First-principles data

According to GGA-PBEsol, La2NCl [R-3m, No. 166] has an average volume per atom of 21 A^3/atom. According to HISS, NiGa [Cmcm, No. 63] has an average volume per atom of 12 A^3/atom. In the lab, NiGa (Pm-3m) shows a volume of 12.09 Å³/atom (diffraction). According to r²SCAN, Pb5SnS5Se [P3m1] (+2.4% biaxial strain in the (0001) plane) has an average volume per atom of 27 A^3/atom. At the LDA level, β-tin [I41/amd, No. 141] (-1% uniaxial deformation along [001]) shows an average volume per atom of 26 A^3/atom. In the lab, unstrained Sn (I41/amd) shows a volume of 27.05 Å³/atom (diffraction). According to HISS, SrPdAl3 [I4mm] has an average volume per atom of 21 A^3/atom. According to PET-MAD-S 1.6 (machine-learned potential), Ti2GaC [R-3m, No. 166] has an average volume per atom of 14 A^3/atom. At the PET-OMat-S (machine-learned potential) level, Ga7N2P2As3 [R3m] (+1.5% biaxial strain in the (0001) plane) shows an average volume per atom of 20 A^3/atom. At the PET-OMat-S (machine-learned potential) level, Ta3Nb4 [I4/mmm, No. 139] (ε_biax = +1.5% in the (110) plane) shows an average volume per atom of 18 A^3/atom. At the WC level, ordered Mg0.5Hg0.5S [P-4m2, No. 115] (-1% uniaxial deformation along [100]) shows an average volume per atom of 24 A^3/atom. At the rVV10 level, SnHfV2S8 [P2/m, No. 10] shows an average volume per atom of 21 A^3/atom. According to OFR2, Si3C [P63mc] has an average volume per atom of 15 A^3/atom. At the r2SCAN+D3(BJ) level, In4Bi3SbS4 [P1, No. 1] shows an average volume per atom of 30 A^3/atom. According to r²SCAN, CaInAlS4 [Cmcm, No. 63] has an average volume per atom of 24 A^3/atom. At the PET-OMat-S (machine-learned potential) level, CuHg2InSe4 [I-42m, No. 121] shows an average volume per atom of 28 A^3/atom. According to r²SCAN, PbGeTe4 [I422, No. 97] (ε_biax = -0.5% in the (001) plane) has an average volume per atom of 31 A^3/atom. According to CHGNet 0.3.0 (machine-learned potential), CsPbO6I [P312, No. 149] has an average volume per atom of 20 A^3/atom. At the PET-OMat-S (machine-learned potential) level, MnBiSbO6 [P312] shows an average volume per atom of 13 A^3/atom. At the r²SCAN level, rock salt chromium nitride [Fm-3m, No. 225] shows an average volume per atom of 9 A^3/atom. Measurements on it find a volume of 8.92 Å³/atom (diffraction). According to SCAN+rVV10, CaY2Au3 [P4/mmm, No. 123] has an average volume per atom of 23 A^3/atom. At the GGA-PBEsol level, MgCd3Te3S [Cm] shows an average volume per atom of 31 A^3/atom. At the GGA-PBEsol level, Mg2ZnN2 [I4/mmm] (+1% uniaxial strain along [100]) shows an average volume per atom of 12 A^3/atom. At the LDA level, ordered Mg0.75Cd0.25S0.25Se0.25Te0.5 [Cm, No. 8] (at p = 4 GPa) shows an average volume per atom of 27 A^3/atom. At the PET-MAD-S 1.6 (machine-learned potential) level, ordered Rb0.5Na0.5SnCl3 [R3, No. 146] shows an average volume per atom of 33 A^3/atom. At the r2SCAN+rVV10 level, Sc3Sn [P63/mmc, No. 194] shows an average volume per atom of 23 A^3/atom. According to GGA-PBEsol, Fr2K2OCl2 [I4/mmm] has an average volume per atom of 33 A^3/atom. At the PET-OMat-S (machine-learned potential) level, ordered Hf0.5Ti0.5Sn2 [I422, No. 97] shows an average volume per atom of 24 A^3/atom. According to GGA-PBEsol, Ir5Ni [P4/mmm] (+1% biaxial strain in the (110) plane) has an average volume per atom of 14 A^3/atom. At the PET-OMat-S+D3(BJ) (machine-learned potential) level, ordered SrS0.5Se0.5 [P4/mmm, No. 123] (ε_biax = -0.75% in the (110) plane) shows an average volume per atom of 28 A^3/atom. According to PET-OMAD-S (machine-learned potential), ordered In0.75Al0.25As0.5Sb0.5 [Fmm2, No. 42] has an average volume per atom of 30 A^3/atom. According to optB88-vdW, MoAl5 [P-62m, No. 189] has an average volume per atom of 16 A^3/atom. In the lab, MoAl5 (R-3c) shows a volume of 15.47 Å³/atom (diffraction). According to MACE-MPA-0 (machine-learned potential), CuAlSiO4 [Imma, No. 74] has an average volume per atom of 10 A^3/atom. According to PET-OMat-S (machine-learned potential), Y2AgHgGa4Al2 [C222, No. 21] has an average volume per atom of 20 A^3/atom.